First-principles data

Formula, Symmetry, Case, Theory, Remark, Result, lab value
PbSi5Ge4C2, No. 8, -, DFT-r2SCAN, -, electronic density of states near the Fermi level (within about 0.4 eV) 0.088 states/eV per atom, -
Ta2HfC3, No. 71, -, PET-OMAD-S (machine-learned potential), -, E_form -0.84 eV/atom, -
ZnSiN2 (zinc silicon nitride), No. 156, -, PBE0@PBE, -, theoretical lowest direct band-gap energy E_dir 2.745 eV, -
LaNbO4 (lanthanum niobate), No. 115, 4 GPa, DFT-PBEsol, -, average volume per atom 12.0 A^3/atom, LaNbO4 (C2/c) at ambient pressure: volume = 13.85 Å³/atom (diffraction)
Zn2NdSi2, No. 139, 8 GPa, DFT-PBEsol, -, theoretical bandgap energy 0.00 eV, -
ordered GaP0.4As0.6, No. 44, -, PET-OMAD-S (machine-learned potential), -, average volume per atom 21.6 A^3/atom, -
L12 Pt3V, -, -, MACE-MPA-0 (machine-learned potential), -, longitudinal sound speed in the polycrystalline material 4.850 km s⁻¹; aggregate shear-wave velocity V_S 2.579 km s⁻¹; Debye temperature (elastic) 347.0 K, -
cubic gallium arsenide, -, under uniaxial strain of -1% in the [111] direction, DFT-PBE, -, "E(ε) − E(0) 0.891 meV per atom; σ (uniaxial, tension positive) -1.189 GPa", -
ordered Sn0.625Ge0.375, No. 215, -, GFN1-xTB (tight binding), -, average volume per atom 29.6 A^3/atom, -
Ga5Al3Se8, P3m1, "+3% biaxial strain in the (0001) plane, other dimensions held", HSE06@PBE, -, theoretical lowest direct band-gap energy E_dir 1.341 eV, -
Na2La2Zr3O10, I4/mmm, at 2 GPa, DFT-PBEsol, -, theoretical bandgap energy 3.25 eV, -
ordered ZnS0.5Se0.5, No. 115, -, DFT-PBEsol, -, unit-cell edge length a 3.888 angstrom; c 5.498 angstrom; mass density 4.831 g cm⁻³; mean nearest-neighbour distance 2.360 angstrom; min. Se–1NN distance 2.425 angstrom; longest center-to-vertex distance in the Se coordination polyhedron 2.425 angstrom, -
ordered Ni3Ge0.5Si0.5, No. 123, "(001) in-plane biaxial strain of +2%, no out-of-plane cell relaxation", PET-OMAD-S (machine-learned potential), -, E(ε) − E(0) 11.90 meV per atom; average in-plane stress (tensile positive) 8.404 GPa, -
ErS, Fm-3m, -, DFT-r2SCAN, not the ground state, electronic density of states near the Fermi level (within about 0.2 eV) 3.486 states/eV per atom; average electron speed at the Fermi level 0.710 10⁵ m/s; spin polarisation in the vicinity of the Fermi level -93.10 %; maximum local spin moment 2.450 μ_B, -
AlTi6SiC4, No. 187, "(0001) in-plane biaxial strain of +3%, no out-of-plane cell relaxation", DFT-PBEsol, "doubtful: the average over energy may be far from the value at the Fermi level itself, and can even change the other way", electronic density of states near the Fermi level (within about 0.4 eV) 0.325 states/eV per atom, -
NbSeTe, P63mc, -, PET-OMAD-S (machine-learned potential), doubtful: it includes the strain energy of another functional's geometry, E_form -0.66 eV/atom, -